First-principles data

Re4 Ti5 W1 [R-3m, no. 166] / r2SCAN / heat of formation -0.3 eV/atom
TlAgSe [Pnma] / HSE06 / heat of formation -0.3 eV/atom [expt.: formation enthalpy = -74.3 kJ/mol (298 K, EMF)]
nickel metavanadate [P-1, no. 2] / HSE06 / heat of formation -2.2 eV/atom
Cu2 Gd1 [Imma, no. 74] / r2SCAN / heat of formation -0.2 eV/atom
Y7SbS5 [Cmcm] / PBEsol / heat of formation -1.9 eV/atom
Ge2 Li1 N3 [Imm2, no. 44] / HSE06 / heat of formation -0.3 eV/atom
Te1 Ti5 [C2/m, no. 12], nonmagnetic calculation / r2SCAN / heat of formation -0.2 eV/atom
BaSi(PO4)2 [C2/m] / r2SCAN / heat of formation -2.8 eV/atom
beta-strontium cyanamide [R-3m, no. 166] / r²SCAN+rVV10 / heat of formation -1.0 eV/atom [expt.: SrCN2 (phase not stated): formation enthalpy = -72.5 kcal/mol (298 K)]
Mg11 Ni1 Y1 [C2/m, no. 12] / r2SCAN / heat of formation 0.0 eV/atom
Bi1 Rh1 S1 [P2_13, no. 198] / r²SCAN+rVV10 / heat of formation -0.5 eV/atom
Au4 Ba8 O16 Sr1 Ta1 [P1, no. 1] / r2SCAN / heat of formation -2.2 eV/atom
In1 O4 W1 [Cmmm, no. 65] / r²SCAN+rVV10 / heat of formation -2.1 eV/atom
In1 Si1 Te3 [R-3, no. 148] / HSE06+D3 / heat of formation -0.3 eV/atom
Ni2ZnB [C2/m] / r²SCAN+rVV10 / heat of formation -0.3 eV/atom
In2 Pd8 S1 [P4/mmm, no. 123] / r2SCAN / heat of formation -0.5 eV/atom